PBE gives AlGa5N6 in Cm (+3% biaxial strain in the (001) plane) a volume of 12.0 Å³ per atom.

LDA predicts that GeO2Sn in P4mm has a volume of 14.7 Å³ per atom.

PBE+D3(BJ) gives MgN2Si in R3m a volume of 10.9 Å³ per atom.

PBEsol predicts that Al6TaW in C2/m has a volume of 15.2 Å³ per atom.

r2SCAN gives Al3GaO6 in R-3 a volume of 9.3 Å³ per atom.

GFN1-xTB (tight binding) predicts that SSeW in P-3m1 (+0.75% uniaxial strain along [11-20]) has a volume of 18.0 Å³ per atom.

PBEsol gives HfO5Sc2 in Cmc2_1 (-2.4% uniaxial strain along [100]) a volume of 13.1 Å³ per atom.

PBE gives LiSb2 in Pa-3 a volume of 24.3 Å³ per atom.

SCAN gives rock-salt ClTl in Fm-3m a volume of 32.7 Å³ per atom. Measurements on ClTl (Pm-3m) find a volume of 29.68 Å³/atom (diffraction).

PET-MAD-S 1.6 (machine-learned potential) predicts that BrCdCsI2 in Pmmm has a volume of 38.9 Å³ per atom.

PBE gives Si4Ti3W in Pmm2 (-0.5% biaxial strain in the (001) plane) a volume of 14.8 Å³ per atom.

LDA predicts that BP in Fmm2 has a volume of 15.9 Å³ per atom. When BP (F-43m) is measured, the volume is 11.77 Å³/atom (diffraction).

PBE gives Si4TaW in C2/m (-1.2% biaxial strain in the (010) plane) a volume of 14.0 Å³ per atom.

revPBE predicts that NaTiNI in R3m has a volume of 19.2 Å³ per atom.

PBE gives Si3Sn in P3m1 (-0.8% biaxial strain in the (0001) plane) a volume of 23.6 Å³ per atom.

PBEsol predicts that Co6Cu5Ru3 in P3m1 (-1% uniaxial strain along [0001]) has a volume of 11.4 Å³ per atom.